With HSE06+D3, we obtain for NbS2Cl2 in C2/m a calculated E<sub>g</sub>^dir of 2.40 eV.
Measurements on BaGa4Se7 (Pc) find a volume of 26.01 Å³/atom (93 K, diffraction). With PBE0, we obtain for BaGa4Se7 in Pc a cell volume per atom of 27.2 A^3/atom.
Calculations on PrRu4P12 in Im-3 with BEEF-vdW yield a cell volume per atom of 15.7 A^3/atom.
When ZnTe (F-43m) is measured, the refractive index is 2.684 (cubic, at 10000 nm). Calculations on zinc-blende ZnTe (at the r2SCAN+rVV10 geometry) with r2SCAN+rVV10 with independent particles and HSE06's gap, at long wavelengths yield a refraction index of 2.73 and a linear birefringence of 0.000.
Experimentally, CrB2 (P6/mmm) has a formation enthalpy of -130 kJ/mol (298 K). With GGA-PBEsol, we obtain for AlB2-type CrB<sub>2</sub> an E<sub>form</sub> of -0.39 eV per atom.
Experiment gives RuP2 (Pnnm) an optical gap of 0.8 eV (300 K, direct). With LC-ωPBE, we obtain for marcasite-type RuP<sub>2</sub> in Pnnm (at the r2SCAN geometry) a calculated electronic band gap of 5.32 eV.
Calculations on ilmenite TiFeO<sub>3</sub> with r2SCAN+rVV10 yield an elastic tensor component C<sub>33</sub> of 268 GPa, an elastic tensor component C<sub>44</sub> of 61.4 GPa and an elastic tensor component C<sub>66</sub> of 90.0 GPa.
Measurements on WNa2O4 (Fd-3m) find a volume of 13.59 Å³/atom (298 K, diffraction). Calculations on WNa<sub>2</sub>O<sub>4</sub> in Fd-3m with PBE0 yield a cell volume per atom of 13.7 A^3/atom.
As measured, CeO2 (Fm-3m) has a volume of 13.20 Å³/atom (diffraction). Calculations on ceria (CeO2) in Fm-3m with GGA-PBE yield a cell volume per atom of 13.6 A^3/atom.
In experiments on SrF2 (Fm-3m), the bulk modulus is 69.1 GPa (isothermal, piston-cylinder compression). With MS2, we obtain for fluorite-type SrF<sub>2</sub> a bulk elastic modulus of 75 GPa.
Calculations on CsTa3O6(SeO3)2 in P-3m1, #164 with HSE06 hybrid DFT yield a calculated electronic band gap of 4.17 eV.
Calculations on NbFeSb in F-43m with LAK yield an elastic tensor component C<sub>33</sub> of 328 GPa, an elastic tensor component C<sub>44</sub> of 71.0 GPa and an elastic tensor component C<sub>66</sub> of 71.0 GPa.